Q: What does r2SCAN meta-GGA give for SrCoSn3 (I4mm)?
A: The formation energy from the elements is -0.3 eV atom⁻¹.

Q: What does r2SCAN meta-GGA give for tetragonal Tc<sub>2</sub>BaAs<sub>2</sub> (I4/mmm, tetragonal)?
A: The formation energy from the elements is -0.6 eV atom⁻¹.

Q: What does r2SCAN meta-GGA give for hexagonal IrRe<sub>3</sub>Y<sub>2</sub> (P6<sub>3</sub>/mmc, hexagonal)?
A: The formation energy from the elements is -0.4 eV atom⁻¹.

Task: estimate the DFT (PBEsol) result for orthorhombic ordered Zr<sub>0.25</sub>Ti<sub>0.75</sub>H (Pmmm, orthorhombic).
Answer: formation energy from the elements -0.4 eV atom⁻¹

As measured, RuSc (Pm-3m) has a formation enthalpy of -89 kJ/mol, or -0.4612 eV/atom (powder, direct synthesis calorimetry).
Q: What does r2SCAN meta-GGA give for B2 RuSc?
A: The formation energy from the elements is -0.6 eV atom⁻¹.

Task: estimate the r2SCAN meta-GGA result for Cu4Se3S (P-43m).
Answer: formation energy from the elements -0.2 eV atom⁻¹

Task: estimate the r2SCAN meta-GGA result for hexagonal AlMo<sub>2</sub>ScC<sub>2</sub> (P6<sub>3</sub>/mmc, hexagonal).
Answer: formation energy from the elements -0.4 eV atom⁻¹

Q: What does r2SCAN+rVV10 give for orthorhombic AlAgI<sub>4</sub> (Cmcm, orthorhombic)?
A: The formation energy from the elements is -0.6 eV atom⁻¹.